Computed values

Q: What does HSE06@PBE give for N substituting for P in Al2PAs (R3m) (1 in 7)?
A: The computed width of the largest electronic gap close to EF is 1.817 eV and the computed energy gap between occupied and unoccupied states is 1.817 eV.

Task: estimate the HSEsol result for a neutral vacancy on the aluminum sublattice (site 2 of 2) in Al₂B₃N₅ (R3m, no. 160) (cell size N_atoms = 40).
Answer: computed width of the largest electronic gap close to EF 2.555 eV and computed energy gap between occupied and unoccupied states 0.000 eV

Q: What does PBE0 give for Ba substituting for Y in Y2Si2O7 (P21/m) (1 in 8)?
A: The computed width of the largest electronic gap close to EF is 5.132 eV, the computed energy gap between occupied and unoccupied states is 2.300 eV, the net magnetic moment of the simulation cell (spin only) is 1 μB and the largest local magnetic moment (spin contribution) is 0.400 μB.

Q: What does r2SCAN+rVV10 give for a neutral Mg-on-Zn antisite in CdMgZn2Se2Te2 (Cmm2) (32-atom cell)?
A: The computed width of the largest electronic gap close to EF is 1.420 eV and the computed energy gap between occupied and unoccupied states is 1.420 eV.

Task: estimate the HSE06 hybrid DFT result for an arsenic substitutional on sulfur (site 2 of 4) in WMo₃S₄Se₄ (P3m1, no. 156) (25% As-doped).
Answer: computed width of the largest electronic gap close to EF 0.467 eV and computed energy gap between occupied and unoccupied states 0.000 eV

Q: What does r2SCAN meta-GGA give for 2H-MoS₂ ((0001) biaxial strain, ε∥ = +1.5%)?
A: The computed width of the largest electronic gap close to EF is 0.837 eV and the computed energy gap between occupied and unoccupied states is 0.837 eV.

Experimentally, C (diamond, Fd-3m) has a band gap of 5.4 eV (300 K).
Q: What does PBE0+D4 give for lonsdaleite (C)?
A: The computed width of the largest electronic gap close to EF is 5.135 eV and the computed energy gap between occupied and unoccupied states is 5.135 eV.

Task: estimate the HSE06 hybrid DFT result for a neutral nitrogen antisite on the aluminum site (next to 4 P) in Ga₃Al₂NP₄ (Cm, no. 8) (cell size N_atoms = 30).
Answer: computed width of the largest electronic gap close to EF 0.844 eV and computed energy gap between occupied and unoccupied states 0.844 eV

When undoped SiO2 (P42/mnm) is measured, the optical gap is 8.75 eV (single crystal, 290 K, optical absorption threshold).
Task: estimate the HSE06@PBE result for a neutral vacancy on the oxygen sublattice in rutile-type SiO₂ (cell size N_atoms = 24).
Answer: computed width of the largest electronic gap close to EF 4.930 eV and computed energy gap between occupied and unoccupied states 4.930 eV

Q: What does DFT-LDA give for a chlorine substitutional on oxygen (next to 2 Zr) in Ba₂HfZrO₆ (P4/mmm, no. 123) (1 out of 18)?
A: The computed width of the largest electronic gap close to EF is 2.982 eV and the computed energy gap between occupied and unoccupied states is 0.000 eV.

Measurements on MgSnO3 (phase not stated) find an optical gap of 3.38 eV (film, direct allowed, spray-deposited from 1:1 Mg:Sn solution, annealed at 500 C, Tauc plot).
Q: What does HSE06 hybrid DFT give for ilmenite-type MgSnO3 (R-3)?
A: The computed width of the largest electronic gap close to EF is 4.532 eV and the computed energy gap between occupied and unoccupied states is 4.532 eV.

Q: What does DFT (PBE) give for Ga2Al2BP5 (Cm)?
A: The computed width of the largest electronic gap close to EF is 0.771 eV and the computed energy gap between occupied and unoccupied states is 0.771 eV.